Calculated properties

According to DFT-r2SCAN, B2 W0.5Mo0.5 [No. 221] (relaxed from the CsCl structure type) has a formation energy from the elements of 0.0 eV/atom.
According to DFT-PBEsol, half-Heusler ScNiBi has a Poisson's ratio νH in the Hill approximation of 0.252, an aggregate compressional wave velocity VP of 4.518 km/s, an isotropic aggregate VS of 2.601 km/s and an elastic Debye temperature θD of 319.2 K.
According to DFT-PBEsol, Ba2SrIrO6 [No. 225] ([001] axis strained uniaxially by -3%) (remark: not the ground state) has a ρ_calc of 7.108 g/cc, a mean nearest-neighbor separation of 2.161 Å, a minimum first-shell distance around Sr of 2.247 Å, a first-shell Sr bond distance (max.) of 2.354 Å and a mean transverse normal strain of 0.700 %.
At the DFT-PBEsol level, AlTa2C3 [No. 63] (using the HfTa2C3 cell parameters) shows a mean nearest-neighbor separation of 2.206 Å and a ⟨d⟩ from the Al site to its 6 NNs of 2.239 Å.
At the PET-OMAD-S (machine-learned potential) level, W2MoO9 [No. 65] (under biaxial strain of +2% in the (010) plane) shows a strain energy per atom of 16.68 meV/atom and a direction-averaged in-plane stress σip (positive for tension) of 8.587 GPa.
At the PET-OMat-S (machine-learned potential) level, CaCdF4 [R-3m] shows a volume per atom of 14 Å^3/atom.
At the DFT (LDA) level, SbB2As3 [No. 164] (remark: doubtful: it includes the strain energy of another functional's geometry) shows a formation energy from the elements of 0.2 eV/atom.
At the DFT-PBEsol level, a 2D sheet of IrRuCl6 shows a unit-cell edge length a of 5.983 Å, a mean nearest-neighbor separation of 2.334 Å, a thickness between the outermost atoms of 2.602 Å, a minimum first-shell distance around Ir of 2.333 Å and a first-shell Ir bond distance (max.) of 2.333 Å.
Experimentally, Co2P (Pnma) has a volume of 10.92 Å³/atom (diffraction). At the DFT (LDA) level, Co2P [No. 225] shows a volume per atom of 11 Å^3/atom.
Experiment gives unstrained WO3 (P21/c) a smallest direct gap of 3.5 eV (direct optical gap, photoelectrochemical). According to PBE0@PBE, cubic WO3 (+2% biaxial strain parallel to (110), zero out-of-plane strain) has a calculated minimum vertical band gap of 3.656 eV.
At the LAK level, Pb3GeSe4 [No. 123] shows a formation energy from the elements of -0.5 eV/atom.
According to SevenNet-l3i5 (machine-learned potential), Sn2GePb5 [No. 156] (remark: doubtful: it relaxed to a cell whose proportions differ from the given one's by over 8%) has a formation energy from the elements of 0.2 eV/atom.
According to SevenNet-0 (machine-learned potential), BC2P [No. 17] ([100] axis strained uniaxially by -1.2%) (remark: doubtful: it relaxed to a cell whose proportions differ from the given one's by over 8%) has a strain energy per atom of 0.948 meV/atom and a longitudinal stress in uniaxial tension (+) or compression (−) of -3.098 GPa.
At the MACE-MPA-0 (machine-learned potential) level, vacancy-ordered double perovskite Rb2SeBr6 shows a volume per atom of 36 Å^3/atom.
According to DFT-PBEsol, V2Co3Cu3 [No. 12] has a formation energy from the elements of 0.0 eV/atom.
At the DFT (LDA) level, TaWMoP3 [No. 156] ([0001] axis strained uniaxially by +4.5%) shows a volume per atom of 15 Å^3/atom.
At the DFT-PBEsol level, BaTe3 [No. 113] (under uniaxial strain of +2.4% in the [100] direction, other dimensions fixed) shows a mean nearest-neighbor separation of 3.149 Å.
At the DFT-PBEsol level, ZrCo2 [No. 227] (using the ZrW2 cell parameters) (remark: doubtful) shows a magnetic moment per atom of 0.7 μB/atom.
According to vdW-DF-cx, alpha-HgI2 [No. 137] (+2.4% biaxial strain parallel to (001), zero out-of-plane strain) (remark: doubtful: it relaxed to a cell whose proportions differ from the given one's by over 8%) has a strain energy per atom of 7.163 meV/atom and a direction-averaged in-plane stress σip (positive for tension) of 1.187 GPa.
According to DFT-PBEsol, ordered In0.4Ga0.6P [No. 160] (at p = 4 GPa) (remark: without LO-TO splitting) has a highest optical phonon frequency at Γ of 395 1/cm.
At the DFT-PBEsol level, ordered Ta0.5Nb0.5P [No. 25] shows a ρ_calc of 8.974 g/cc, a mean nearest-neighbor separation of 2.520 Å, a unit-cell edge length a of 3.287 Å, a lattice parameter b of 3.318 Å, a cell parameter along the c axis of 5.697 Å and a ⟨d⟩ from the P site to its 6 NNs of 2.521 Å.
According to DFT (LDA), Ge2SiC [No. 156] (at p = 0.5 GPa) has a mean density of states in a window of roughly ±0.2 eV centred on EF of 0.412 states/eV per atom and a mean carrier speed at the Fermi energy of 6.528 10⁵ m/s.
According to PET-MAD-S 1.6 (machine-learned potential), VWN2 [No. 44] ([100] axis strained uniaxially by -1%) has a strain energy per atom of 1.349 meV/atom and a longitudinal stress in uniaxial tension (+) or compression (−) of -4.650 GPa.
According to DFT-PBEsol, In2GaAlS6 [P-6m2] (at 3 GPa) has a volume change of -3.227 %.